Q: What does hybrid DFT (HSE06) give for SrCu2O2 [I41/amd]?
A: The lattice thermal conductivity along the a axis at room temperature from the Boltzmann transport equation with HSE06 is 2.21 W/m-K, the phononic thermal conductivity κph parallel to the crystallographic b axis at room temperature from the BTE at the HSE06 level is 2.21 W/m-K, the c-axis lattice thermal conductivity at room temperature from the Boltzmann transport equation with HSE06 is 2.43 W/m-K, the HSE06 BTE mean free path Λ50 at 50% thermal conductivity accumulation at room temperature is 11.0 nm, the average lattice thermal conductivity without isotope scattering at room temperature from the Boltzmann transport equation using HSE06 is 2.29 W/m-K and the four-phonon scattering fraction for heat-carrying phonons at room temperature (BTE, HSE06) is 20.5 %.

Task: estimate the DFT (r2SCAN) result for monoclinic Dy2O3 [C2/m].
Answer: bulk modulus B0 161 GPa
Measurements on Dy2O3 (Ia-3) find a bulk modulus of 144 GPa (powder, sonic resonance).